DFT results

compound	space group	system	theory	remark	cell volume per atom [Å³ per atom]	experimental value
Ti6WO12	R-3	-	MS1	-	10.6	-
KBC	P-6m2	-	DFT (r2SCAN)	-	11.6	-
BaIr2Cu	R3m	-1.2% biaxial strain in the (0001) plane	HSE12s+SOC	-	22.1	-
YNiZnSi2	I-4m2	-	DFT (r2SCAN)	-	15.6	-
Ge3Sb2S6	R3m	-	rVV10	-	23.6	-
zinc metasilicate	R3c	-	r²SCAN+D3(BJ)-ATM	-	8.3	ZnSiO3 (C2/c): volume 11.05 Å³/atom (diffraction)
CdSrICl3	R3m	-	DFT (PBEsol)	-	31.3	-
CdZn4Se4Te	R3m	-	DFT-LDA	-	23.9	-
SrMgO2	P3121	-	DFT (PBEsol)	-	15.2	-
InGaO3	Cmc21	-	r²SCAN+D3(BJ)	-	12.3	InGaO3 (P63/mmc): volume 11.42 Å³/atom (diffraction)
PdAl2	P-62m	-	DFT (r2SCAN)	-	15.0	-
Sn4PbTe5	I4	-	DFT (r2SCAN)	-	32.8	-
magnesium telluride	P42/mnm	-	DFT (r2SCAN)	-	35.2	MgTe (P63mc): volume 32.42 Å³/atom (diffraction)
Ba2CrVSO5	I4mm	-	DFT (PBEsol)	not the ground state	13.4	-
Au2ZnSiTe4	I-4	-	DFT (r2SCAN)	-	29.2	-
GeF4	I-43m	at 3 GPa	HSE06+D3	-	13.6	GeF4 (I-43m) at ambient pressure: volume 16.50 Å³/atom (diffraction)
NiWSe4	P2/c	-	hybrid DFT (HSE06)	-	18.7	-
NaPVO4	I-4	-	DFT (PBEsol)	-	14.0	-
CsErS2	R-3m	+1.2% (0001) biaxial strain	DFT (r2SCAN)	-	29.2	-
IrAu3	Pm-3m	-	vdW-DF-cx	-	16.6	-
Y2ZnTiO6	R-3	-	MS-B86bl	-	12.0	-
Li2Zn3Al	R-3m	-	DFT (r2SCAN)	-	15.8	-
AgCu2	P63/mmc	-	hybrid DFT (HSE06)	-	14.1	-
Mg2CdZnTe4	P-4m2	+3% (110) biaxial strain	DFT (PBEsol)	-	32.8	-